DFT results

At the r2SCAN level, Mg2AlNbO6 [R3] (temperature: 300, grain: 20) shows a κL along the highest-κ direction at 300 K (r2SCAN, BTE) of 8.79 W/(m·K), a r2SCAN-BTE orientationally averaged lattice thermal conductivity at 300 K in the isotopically pure limit of 8.38 W/(m·K), a four-phonon contribution to the total scattering rate of heat-carrying phonons at 300 K (BTE, r2SCAN) of 4.0 %, a phonon mean free path at which the normalized cumulative κL reaches 0.5 (BTE with r2SCAN, T = 300 K) of 54.8 nm, a lattice thermal conductivity along the a axis at 300 K from the Boltzmann transport equation with r2SCAN of 8.79 W/(m·K) and a lattice thermal conductivity along the b axis at 300 K (BTE, r2SCAN) of 8.79 W/(m·K). According to r2SCAN, BiDy3O3 [P-1] (temperature: 300) has a κL along the highest-κ direction at 300 K (r2SCAN, BTE) of 4.65 W/(m·K), a r2SCAN-BTE orientationally averaged lattice thermal conductivity at 300 K in the isotopically pure limit of 3.75 W/(m·K), a four-phonon contribution to the total scattering rate of heat-carrying phonons at 300 K (BTE, r2SCAN) of 3.7 %, a phonon mean free path at which the normalized cumulative κL reaches 0.5 (BTE with r2SCAN, T = 300 K) of 53.5 nm, a lattice thermal conductivity along the a axis at 300 K from the Boltzmann transport equation with r2SCAN of 4.62 W/(m·K) and a lattice thermal conductivity along the b axis at 300 K (BTE, r2SCAN) of 4.39 W/(m·K). At the r2SCAN level, SnHfO4 [P2/c] (temperature: 300, grain: 20) shows a κL along the highest-κ direction at 300 K (r2SCAN, BTE) of 19.13 W/(m·K), a r2SCAN-BTE orientationally averaged lattice thermal conductivity at 300 K in the isotopically pure limit of 16.84 W/(m·K), a four-phonon contribution to the total scattering rate of heat-carrying phonons at 300 K (BTE, r2SCAN) of 2.7 %, a phonon mean free path at which the normalized cumulative κL reaches 0.5 (BTE with r2SCAN, T = 300 K) of 82.7 nm, a lattice thermal conductivity along the a axis at 300 K from the Boltzmann transport equation with r2SCAN of 17.92 W/(m·K) and a lattice thermal conductivity along the b axis at 300 K (BTE, r2SCAN) of 13.14 W/(m·K). At the r2SCAN level, AlSbO4 [Cmmm] (temperature: 300) shows a κL along the highest-κ direction at 300 K (r2SCAN, BTE) of 58.40 W/(m·K), a r2SCAN-BTE orientationally averaged lattice thermal conductivity at 300 K in the isotopically pure limit of 44.39 W/(m·K), a four-phonon contribution to the total scattering rate of heat-carrying phonons at 300 K (BTE, r2SCAN) of 2.5 %, a phonon mean free path at which the normalized cumulative κL reaches 0.5 (BTE with r2SCAN, T = 300 K) of 72.5 nm, a lattice thermal conductivity along the a axis at 300 K from the Boltzmann transport equation with r2SCAN of 27.69 W/(m·K) and a lattice thermal conductivity along the b axis at 300 K (BTE, r2SCAN) of 45.63 W/(m·K). At the r2SCAN level, wollastonite-type calcium metagermanate shows a κL along the highest-κ direction at 300 K (r2SCAN, BTE) of 3.08 W/(m·K). Measurements on SrWO4 (I41/a) find a thermal conductivity of 3.133 W/(m K) (in the basal plane, 303.15 K, laser flash diffusivity with DSC specific heat). At the r2SCAN level, strontium tungstate (SrWO4) [P21/c] (temperature: 300) shows a κL along the highest-κ direction at 300 K (r2SCAN, BTE) of 0.94 W/(m·K), a r2SCAN-BTE orientationally averaged lattice thermal conductivity at 300 K in the isotopically pure limit of 0.86 W/(m·K), a four-phonon contribution to the total scattering rate of heat-carrying phonons at 300 K (BTE, r2SCAN) of 30.8 %, a phonon mean free path at which the normalized cumulative κL reaches 0.5 (BTE with r2SCAN, T = 300 K) of 1.4 nm, a lattice thermal conductivity along the a axis at 300 K from the Boltzmann transport equation with r2SCAN of 0.87 W/(m·K) and a lattice thermal conductivity along the b axis at 300 K (BTE, r2SCAN) of 0.80 W/(m·K). At the r²SCAN+rVV10 level, ZnTmNaS3 [R3m] (temperature: 300) shows a κL along the highest-κ direction at 300 K (r2SCAN, BTE) of 5.97 W/(m·K), a r2SCAN-BTE orientationally averaged lattice thermal conductivity at 300 K in the isotopically pure limit of 4.72 W/(m·K), a four-phonon contribution to the total scattering rate of heat-carrying phonons at 300 K (BTE, r2SCAN) of 7.3 %, a phonon mean free path at which the normalized cumulative κL reaches 0.5 (BTE with r2SCAN, T = 300 K) of 28.9 nm, a lattice thermal conductivity along the a axis at 300 K from the Boltzmann transport equation with r2SCAN of 5.97 W/(m·K) and a lattice thermal conductivity along the b axis at 300 K (BTE, r2SCAN) of 5.97 W/(m·K). At the r2SCAN level, GaCuSi2As4 [I-42m] (temperature: 300) shows a κL along the highest-κ direction at 300 K (r2SCAN, BTE) of 34.28 W/(m·K), a r2SCAN-BTE orientationally averaged lattice thermal conductivity at 300 K in the isotopically pure limit of 31.77 W/(m·K), a four-phonon contribution to the total scattering rate of heat-carrying phonons at 300 K (BTE, r2SCAN) of 10.5 %, a phonon mean free path at which the normalized cumulative κL reaches 0.5 (BTE with r2SCAN, T = 300 K) of 274.1 nm, a lattice thermal conductivity along the a axis at 300 K from the Boltzmann transport equation with r2SCAN of 34.28 W/(m·K) and a lattice thermal conductivity along the b axis at 300 K (BTE, r2SCAN) of 34.28 W/(m·K). According to r²SCAN+rVV10, NiPS [Pbcn] (temperature: 300) has a κL along the highest-κ direction at 300 K (r2SCAN, BTE) of 29.81 W/(m·K), a r2SCAN-BTE orientationally averaged lattice thermal conductivity at 300 K in the isotopically pure limit of 19.34 W/(m·K), a four-phonon contribution to the total scattering rate of heat-carrying phonons at 300 K (BTE, r2SCAN) of 4.9 %, a phonon mean free path at which the normalized cumulative κL reaches 0.5 (BTE with r2SCAN, T = 300 K) of 76.0 nm, a lattice thermal conductivity along the a axis at 300 K from the Boltzmann transport equation with r2SCAN of 1.77 W/(m·K) and a lattice thermal conductivity along the b axis at 300 K (BTE, r2SCAN) of 24.85 W/(m·K). At the r2SCAN level, AlGeP [P3m1] (temperature: 300) shows a κL along the highest-κ direction at 300 K (r2SCAN, BTE) of 54.05 W/(m·K), a r2SCAN-BTE orientationally averaged lattice thermal conductivity at 300 K in the isotopically pure limit of 49.71 W/(m·K), a four-phonon contribution to the total scattering rate of heat-carrying phonons at 300 K (BTE, r2SCAN) of 6.6 %, a phonon mean free path at which the normalized cumulative κL reaches 0.5 (BTE with r2SCAN, T = 300 K) of 163.9 nm, a lattice thermal conductivity along the a axis at 300 K from the Boltzmann transport equation with r2SCAN of 54.05 W/(m·K) and a lattice thermal conductivity along the b axis at 300 K (BTE, r2SCAN) of 54.05 W/(m·K). At the r²SCAN+rVV10 level, Cs2ZnSnTe4 [C2/c] (temperature: 300) shows a κL along the highest-κ direction at 300 K (r2SCAN, BTE) of 0.31 W/(m·K), a r2SCAN-BTE orientationally averaged lattice thermal conductivity at 300 K in the isotopically pure limit of 0.27 W/(m·K), a four-phonon contribution to the total scattering rate of heat-carrying phonons at 300 K (BTE, r2SCAN) of 20.5 %, a phonon mean free path at which the normalized cumulative κL reaches 0.5 (BTE with r2SCAN, T = 300 K) of 13.8 nm, a lattice thermal conductivity along the a axis at 300 K from the Boltzmann transport equation with r2SCAN of 0.30 W/(m·K) and a lattice thermal conductivity along the b axis at 300 K (BTE, r2SCAN) of 0.29 W/(m·K). According to r2SCAN, Rh4Al2O9 [P-3c1] (temperature: 300) has a κL along the highest-κ direction at 300 K (r2SCAN, BTE) of 33.01 W/(m·K), a r2SCAN-BTE orientationally averaged lattice thermal conductivity at 300 K in the isotopically pure limit of 31.63 W/(m·K), a four-phonon contribution to the total scattering rate of heat-carrying phonons at 300 K (BTE, r2SCAN) of 1.4 %, a phonon mean free path at which the normalized cumulative κL reaches 0.5 (BTE with r2SCAN, T = 300 K) of 161.2 nm, a lattice thermal conductivity along the a axis at 300 K from the Boltzmann transport equation with r2SCAN of 33.01 W/(m·K) and a lattice thermal conductivity along the b axis at 300 K (BTE, r2SCAN) of 33.01 W/(m·K).